DFT results

compound, space group, system, experiment, theory, remark, result
Ca-Cd-Bi compound CaCdBi, #139, -, -, TPSS, doubtful: it includes the strain energy of another functional's geometry, formation energy -0.51 eV per atom
K3RbMgAs2 (potassium rubidium magnesium arsenide), #160, -, -, DFT (r2SCAN), -, density 2.230 g/cm³; mean distance to the nearest neighbour 2.997 Å; lattice constant a 5.936 Å; lattice constant c 27.60 Å; mean distance from the Mg site to its 2 nearest neighbours 2.458 Å
FeGe2, P42/mnm, -, -, DFT (PBEsol), -, volume 16.2 Å³ per atom
Al2OSe3Tl2, #156, -, -, DFT (r2SCAN), -, hole mass (harmonic mean over directions) 0.663 m_e
SeTaTe3Zr, #156, "+1% biaxial strain in the (0001) plane, other dimensions held", -, rVV10, without LO-TO splitting, highest zone-center phonon frequency 233 cm⁻¹
La-Lu-Cu-Ag compound La2Lu4CuAg, #107, -, -, DFT (r2SCAN), -, volume 27.6 Å³ per atom
CsCl-type CsI, Pm-3m, at 0.5 GPa, CsI (Pm-3m) at ambient pressure: highest zone-centre phonon 63.7 cm⁻¹ (give or take 1.7), DFT (PBEsol), without LO-TO splitting, highest zone-center phonon frequency 65 cm⁻¹
BaSr2NiO4, C2/c, -, -, DFT (PBEsol), -, lattice constant a 11.48 Å; lattice constant b 7.549 Å; lattice constant c 6.709 Å; density 5.641 g/cm³; mean distance to the nearest neighbour 2.195 Å; β of the conventional cell 118.2 °
Heusler Co2GaMn, #225, -1% biaxial strain in the (111) plane, -, DFT (PBEsol), -, volume 11.0 Å³ per atom
PtNiCuAl3, P4mm, -, -, rev-vdW-DF2, -, formation energy -0.60 eV per atom
ordered MgSe0.6Te0.4, #160, -, -, DFT (r2SCAN), -, mean electron effective mass 0.22 electron masses
Au2InGaTe4 (gold indium gallium telluride), #121, -, -, SCAN, -, formation energy -0.28 eV per atom